Calculated properties

crystal & space group & system & experiment & functional & remark & result \\
\hline
monoclinic NbScS₄ & P2/m, no. 10 & 2D slab, 1 monolayer & - & PBEsol & - & workfunction 6.11 eV \\
zinc blende GaN & - & - & GaN (P63mc): formation enthalpy = -160 kJ/mol, or -0.81 eV/atom (298 K, thermochemical tables) & PBEsol & - & heat of formation -0.60 eV atom⁻¹ \\
trigonal AlGaN₂ & P3m1, no. 156 & neutral vacancy on the Ga sublattice, cell size N_atoms = 36 & - & PBEsol & - & average nearest-neighbor outward relaxation at the defect site 0.169 Å; maximum host-atom displacement 0.190 Å \\
cotunnite (PbCl₂) & Pnma, no. 62 & (100) slab, slab thickness = 11.3 Å & - & optB86b-vdW & - & CBM depth below vacuum 3.10 eV \\
monoclinic InBiTe₃ & C2/m, no. 12 & 2D slab, 1 monolayer & - & PBEsol+D3(BJ) & doubtful: it includes the strain energy of another functional's geometry & energy of cleavage 0.77 J/m^2 \\
monoclinic CoIrSi₂ & P2₁, no. 4 & (001) slab, slab thickness = 18.5 Å & - & HSEsol & - & calculated bandgap energy 0.00 eV \\
Mg3CdS4 & Pm-3m & - & - & PBE & - & ω_max(Γ) of the simulation cell 275.3 cm^-1; mixing energy relative to CdS and MgS in the Fm-3m structure 24.64 meV per atom \\
monoclinic GaAl₂In₃N₆ & Cm, no. 8 & (010) slab, slab thickness = 14.9 Å & - & PBE0@PBE & - & ionization potential 6.35 eV \\